DFT results

| crystal | symmetry | case | method | remark | result | lab value |
|---|---|---|---|---|---|---|
| NbSeTe | P$\bar{6}$m2, #187 | selenium-site bismuth (site 1 of 2), substituted fraction x = 1/12 | MACE-MPA-0 (machine-learned potential) | doubtful: it includes the strain energy of another functional's geometry | substitution energy 1.65 eV | - |
| NaHg | Cmcm | - | PBE | - | DOS within ~0.2 eV of E$_F$ 0.390 states/eV per atom | - |
| cobaltous oxide (CoO) | - | thin (001)-oriented layer, t ≈ 12 Å, outermost Co atoms replaced with Mg | rVV10+U | - | DOS within ~0.2 eV of E$_F$ 0.347 states/eV per atom; spin polarization P close to the Fermi level -99.87 %; max. atomic spin moment m$_s$ 2.764 μB | - |
| indium metal (In) | - | thin (001)-oriented layer, t ≈ 13 Å, outermost In atoms replaced with Sn | rSCAN | - | DOS within ~0.2 eV of E$_F$ 0.338 states/eV per atom | - |
| CaC2-I | I4/mmm | (110) surface, 16.2 Å film | HSE06@PBE | - | calculated bandgap energy 2.72 eV | - |
| Sc4InGa | P-6m2 | - | MACE-MPA-0 (machine-learned potential) | - | wavenumber of the lowest-lying optical phonon at the Brillouin zone centre (negative if imaginary) 79.98 1/cm | - |
| Y$_2$Sc$_2$InN$_5$ (110) surface | I4/mmm, #139 | d$_{slab}$ = 4.7 Å | PBE | - | VBM depth below vacuum 3.26 eV | - |
| MgCdF4 | Cmmm | neutral Mg vacancy, under +1.5% of biaxial strain in the (010) plane ({110} on the underlying tetragonal axes), 24-atom cell | PBEsol | - | mean radial displacement of the defect's first coordination shell (positive outward) 0.267 angstrom; maximum host-atom displacement Δr$_{max}$ 0.311 angstrom | - |
| indium monoantimonide (InSb) | - | indium-site tin, substituted fraction x = 1/16 | r2SCAN | doubtful | substitution energy 0.74 eV | - |
| L10 NiFe (101) surface | P4/mmm, #123 | d$_{slab}$ = 6.1 Å | RPBE | doubtful: it includes the strain energy of another functional's geometry | specific surface energy 2.15 J m-2 | - |
| aluminium antimonide (AlSb) | - | thin (100)-oriented layer, t ≈ 14 Å, outermost Sb atoms replaced with Bi | PW91 | - | workfunction 4.05 eV | - |
| dilithium cuprate (Li$_2$CuO$_2$) | Immm, #71 | - | LDA | - | DOS within ~0.2 eV of E$_F$ 0.196 states/eV per atom; spin polarization P close to the Fermi level -4.96 %; max. atomic spin moment m$_s$ 0.485 μB | ordered moment 0.963 μB (orthorhombic Immm, single crystal, for Cu, 2 K, single-crystal neutron diffraction) |
| tetradymite-type Sb$_2$SeTe$_2$ | - | freestanding sheet, 2-layer stack | PBEsol+D3 | - | conduction band minimum below the vacuum level 4.46 eV | - |
| ZrTa$_3$C$_4$ | P2$_1$/m, #11 | - | PBE | - | DOS within ~0.4 eV of E$_F$ 0.297 states/eV per atom | - |
| HfSnO4 | Cmmm | (100) surface, 13.6 Å film | MACE-MPA-0 (machine-learned potential) | - | specific surface energy 0.87 J m-2 | - |
| MgCdHf2Re4Fe4 | P1 | - | PBEsol | - | calculated bandgap energy 0.00 eV | - |
| HfSnS$_2$Se$_2$ | - | sulfur-site chlorine in a sheet, 25% Cl doping | r2SCAN | doubtful | workfunction 5.18 eV | - |
| Th$_2$Ag (101) surface | I4/mcm, #140 | d$_{slab}$ = 4.5 Å | PBEsol | - | DOS within ~0.2 eV of E$_F$ 1.301 states/eV per atom | - |
| Mg$_2$Zn$_2$S$_3$Se (11$\bar{2}$0) surface | P3m1, #156 | d$_{slab}$ = 3.9 Å | WC | - | conduction band minimum below the vacuum level 3.10 eV | - |
| layered hexagonal aluminium nitride (10$\bar{1}$0) surface | P6$_3$/mmc, #194 | d$_{slab}$ = 8.6 Å | r2SCAN | - | conduction band minimum below the vacuum level 2.55 eV | AlN (phase not stated): electron affinity 1.9 eV (clean surface, approximate) |
| ReO3-type tungstic oxide | - | oxygen-site fluorine, substituted fraction x = 1/24 | LAK | doubtful: it includes the strain energy of another functional's geometry | substitution energy -1.56 eV | - |
| RbSrCO3F | P-6m2 | (11-20) surface, 13.2 Å film | r2SCAN+D3(BJ) | - | VBM depth below vacuum 5.57 eV | - |
| hawleyite (cadmium(II) sulfide) | - | (110) face, d$_{slab}$ = 18.8 Å | LDA | - | VBM depth below vacuum 6.18 eV | CdS (phase not stated): ionisation energy 6.7 eV (single crystal, (110) face, 1x1 surface) |
| CaCdF4 | R-3m | Au substituting for Ca, 1 in 4 | PBE | - | calculated width of the largest electronic gap close to E$_F$ 1.335 eV; calculated highest occupied to lowest unoccupied eigenvalue gap 0.836 eV | - |
| ceria (cerium(IV) oxide) | - | cerium-site neodymium, substituted fraction x = 1/8 | SevenNet-0 (machine-learned potential) | - | substitution energy 1.97 eV | - |
| CsPbI$_2$Br perovskite | P4/mmm, #123 | - | HSE06@PBE | - | calculated bandgap energy 1.82 eV | - |
| CeLaTe$_6$ | Amm2, #38 | freestanding sheet, layer number N = 1 | PBE+D3(BJ) | - | formation energy from the elements -0.97 eV per atom | - |
| CdZnW$_2$O$_8$ | P2, #3 | - | PBE | - | lattice parameter along the a axis 4.910 angstrom; b lattice parameter 5.973 angstrom; c 5.050 angstrom; conventional unit cell angle β 91.14 deg | - |
| InTeI | P2$_1$/c, #14 | - | HSE06@PBE | - | calculated bandgap energy 2.35 eV | - |
| ScSb$_3$Se$_2$Te$_4$ | - | neutral missing antimony atom (site 3 of 3) in a sheet, 20 atoms/cell | PBEsol | doubtful: the cell, or its vacuum, may be too small for this result | net μ$_{spin}$ per cell 1 μB; max. atomic spin moment m$_s$ 0.204 μB | - |
| Ti$_3$Ta$_2$Si$_3$ | Ama2, #40 | - | rev-vdW-DF2 | - | DOS within ~0.4 eV of E$_F$ 0.771 states/eV per atom | - |
| wurtzite InN | P63mc | O substituting for N, 1 in 18 | PBE | - | calculated highest occupied to lowest unoccupied eigenvalue gap 0.000 eV | - |